Simulation summary

We ran r2SCAN+D3(BJ) on MgGeO₃ (P2₁/m) (at 4 GPa) and found that its calculated energy gap is 3.87 eV. Experiment gives MgGeO3 (Pbca) at ambient pressure an optical gap of 5.68 eV (polycrystal, 295 K, diffuse reflectance).
We ran PET-OMat-S (machine-learned potential) on intermetallic Hf₂Mn₃Fe (R3̄m) and found that its lowest ω_opt(Γ) (< 0 if imaginary) is 133.5 cm⁻¹.
When MnPd6In (P4/mmm) is calculated with WC (remark: doubtful: it includes the strain energy of another functional's geometry), the enthalpy of formation is -0.31 eV/atom.
We ran r2SCAN on BaSrAu₂S₂H₂ (P4mm) and found that its electron band mass is 0.27 m_e.